Q: What does MS-PBEl give for the (100) facet of BaPd<sub>2</sub>SnSb [P4/nmm] (7.0 Å film)?
A: The density of states within about 0.2 eV of the Fermi energy is 0.639 states/eV per atom.

When LuB12 (phase not stated) is measured, the work function is 4.3 eV (compact sample, effective value at 1900 K, thermionic emission).
Q: What does r2SCAN give for the (001) facet of lutetium dodecaboride [Fm-3m] (3.7 Å film)?
A: The vacuum work function is 6.00 eV.

Task: estimate the PBEsol result for the (11-20) surface of RbScHgBr6 [P312] (14.1 Å film).
Answer: calculated energy band gap 2.36 eV

Q: What does WC give for Ag4Cu2Ni3 [Cm] (remark: doubtful: it includes the strain energy of another functional's geometry)?
A: The E<sub>form</sub> is 0.15 eV/atom.

Q: What does MACE-MPA-0 (machine-learned potential) give for sodium substituting for magnesium (NaMg) (site 1 of 3) in Mg<sub>3</sub>ZnO<sub>4</sub> [Cm] (1 in 12)?
A: The ΔE<sub>sub</sub> is 3.36 eV.

Task: estimate the HSE06 result for the (001) facet of Sc<sub>3</sub>GeS<sub>2</sub> [Immm] (22.3 Å film).
Answer: density of states within about 0.2 eV of the Fermi energy 0.274 states/eV per atom

Task: estimate the HSE06 result for lead substituting for indium (PbIn) in HfPd<sub>2</sub>In [P4/mmm] (under +1.6% of biaxial strain in the (001) plane (on the ordered crystal's own axes), 1 in 8).
Answer: density of states within about 0.4 eV of the Fermi energy 0.358 states/eV per atom

Task: estimate the PBEsol result for a neutral palladium vacancy (VPd) in BaPdSn [P2<sub>1</sub>3] (24-atom cell).
Answer: density of states within about 0.4 eV of the Fermi energy 0.435 states/eV per atom

Task: estimate the WC result for Rh<sub>2</sub>CoAl<sub>4</sub> [P4/mmm].
Answer: density of states within about 0.4 eV of the Fermi energy 0.467 states/eV per atom

Task: estimate the MACE-MPA-0 (machine-learned potential) result for the (11-20) facet of HfTi<sub>3</sub>C<sub>2</sub>N<sub>2</sub> [R3m] (7.7 Å film).
Answer: surface formation energy 2.91 J/m^2

Task: estimate the PBEsol+DMFT result for molybdenum substituting for vanadium (Mo<sub>V</sub>) in Ti<sub>2</sub>VCN<sub>2</sub> [I4/mmm] (1 in 5).
Answer: largest persistent d-electron local moment in the paramagnet 0.323 Bohr magnetons and instantaneous d-shell moment (maximum over sites) 1.793 Bohr magnetons

Q: What does r2SCAN give for HfTiGe [Fmmm]?
A: The volume is 17.6 Å³/atom.

Measurements on HfGe (Pnma) find a band gap of 0 eV (metallic, no gap).
Task: estimate the MS2 result for HfGe [Fm-3m].
Answer: calculated energy band gap 0.00 eV

Task: estimate the HSE06 result for the (110) facet of YScAuAg [P4mm] (9.7 Å film).
Answer: vacuum work function 3.43 eV

Q: What does HISS give for a (100) film of IrNi4 (about 8 Å thick ({310} on the underlying cubic axes), with Fe for the outermost Ni)?
A: The density of states within about 0.2 eV of the Fermi energy is 0.203 states/eV per atom, the spin polarization near E<sub>F</sub> is 9.46 % and the max. atomic spin moment m<sub>s</sub> is 3.450 Bohr magnetons.

Q: What does PET-OMAD-S (machine-learned potential) give for Pt6Ag5 [C2/m]?
A: The volume is 15.6 Å³/atom.

Task: estimate the HSE06 result for a (010)-oriented film of Mg<sub>2</sub>NiGa<sub>3</sub> (about 8 Å thick (on the ordered crystal's own axes), with In for the outermost Mg).
Answer: calculated energy band gap 0.00 eV

Q: What does PBEsol give for a neutral Fe vacancy in Fe2Co3 [I4/mmm] (25-atom cell)?
A: The density of states within about 0.4 eV of the Fermi energy is 0.870 states/eV per atom, the spin polarization near E<sub>F</sub> is -57.50 %, the net μ<sub>spin</sub> per cell is 49.35 Bohr magnetons and the max. atomic spin moment m<sub>s</sub> is 2.709 Bohr magnetons.

Task: estimate the PBEsol result for the (11-20) facet of KNCO [R3m] (10.4 Å film).
Answer: calculated lowest direct band-gap energy E<sub>dir</sub> 4.346 eV

Task: estimate the r2SCAN+D4 result for a neutral Cl interstitial in FrIBrCl [R3m] (32-atom cell).
Answer: net μ<sub>spin</sub> per cell 1 Bohr magnetons and max. atomic spin moment m<sub>s</sub> 0.421 Bohr magnetons

Q: What does r2SCAN+D3(BJ) give for a freestanding sheet of Mo<sub>3</sub>Re<sub>2</sub>S<sub>10</sub> [Cm] (1 layer)?
A: The energy of cleavage is 0.46 J/m^2.

Task: estimate the HSE06 result for a neutral yttrium vacancy (VY) in Y<sub>2</sub>Ir<sub>3</sub>Ga [R-3m] (24-atom cell, from the pure elements) (remark: doubtful: it includes the strain energy of another functional's geometry).
Answer: formation energy 3.17 eV

Q: What does PBEsol+DMFT give for manganese monoselenide [P4/nmm]?
A: The largest persistent d-electron local moment in the paramagnet is 4.052 Bohr magnetons and the instantaneous d-shell moment (maximum over sites) is 4.144 Bohr magnetons.

Task: estimate the r2SCAN result for Sn substituting for Al in La3Al2O7 [I4/mmm] (1 in 8).
Answer: density of states within about 0.4 eV of the Fermi energy 0.130 states/eV per atom

Q: What does HSE06 give for the (11-20) facet of Pb<sub>2</sub>Cd<sub>2</sub>SnSe<sub>5</sub> [R-3m] (6.3 Å film)?
A: The valence band maximum below the vacuum level is 4.59 eV.

Task: estimate the r2SCAN result for the (110) facet of Hf<sub>3</sub>TaFe<sub>4</sub> [P4/mmm] (6.5 Å film) (remark: doubtful).
Answer: spin polarization near E<sub>F</sub> -40.79 %

Q: What does HSE06 give for the (100) facet of ZrMoN [P4/nmm] (11.2 Å film)?
A: The vacuum work function is 3.11 eV.

Task: estimate the PBEsol result for the (11-20) facet of Al<sub>2</sub>C [P-3m1] (7.7 Å film).
Answer: vacuum work function 4.57 eV

Task: estimate the HSEsol result for CdCo<sub>2</sub>F<sub>6</sub> [P-31m].
Answer: magnetic moment 0.67 μ_B/atom

Q: What does PBEsol give for tantalum substituting for zirconium (TaZr) in MgZrRhIn [F-43m] (1 in 16)?
A: The calculated maximum bandgap in the neighbourhood of the Fermi energy is 0.448 eV and the calculated HOMO-LUMO gap is 0.000 eV.

Task: estimate the r2SCAN+rVV10 result for a neutral chromium antisite on the tungsten site (CrW) in WCrMn<sub>4</sub> [F-43m] (24-atom cell).
Answer: density of states within about 0.4 eV of the Fermi energy 1.297 states/eV per atom

Task: estimate the HSE06 result for the (100) facet of Fr<sub>2</sub>NbSeBr<sub>5</sub> [I4mm] (7.6 Å film).
Answer: E<sub>vac</sub> − E<sub>CBM</sub> 4.12 eV